DFT results

formula	space group	case	theory	result	lab value
SnP4S7	P-3m1	-	SCAN+rVV10	calculated band gap 0.00 eV	-
γ-TiAl	P4/mmm	ε_[110] = +1.5%, uniaxial	EAM (force field)	total energy per atom referenced to zero strain 0.387 meV atom⁻¹; uniaxial tensile stress (negative in compression) 0.468 GPa	-
In3GaAs4	Amm2	-	HSE06 hybrid DFT	calculated lowest direct bandgap 0.610 eV	In3GaAs4 (alloy, F-43m): band gap = 0.57 eV (13 K, photoluminescence)
Ti2Co4CuRh	P4/mmm	5 GPa	DFT (PBEsol)	a 3.616 angstrom; c 13.97 angstrom; density 9.056 g/cc; average nearest-neighbour interatomic distance 2.494 angstrom; shortest bond length from Cu to its first coordination sphere 2.469 angstrom; maximum first-shell bond length around copper 2.557 angstrom	-
LiTaF6	P42/mcm	-	r2SCAN meta-GGA	Debye temperature from elastic wave velocities 229.0 K	-
Cd7BeS6Se2	P3m1	under biaxial strain of +2% in the (11-20) plane, other dimensions fixed	HSE06 hybrid DFT	average nearest-neighbour interatomic distance 2.514 angstrom; shortest bond length from Cd to its first coordination sphere 2.564 angstrom; maximum first-shell bond length around cadmium 2.694 angstrom	-
Sn4Hg2S3Te3	Pm	at 4 GPa	PET-OMAD-S (machine-learned potential)	V/N 26.4 A^3/atom	-
LiAgAl2Sn2Se8	Imm2	-	r²SCAN+rVV10	calculated band gap 0.42 eV	-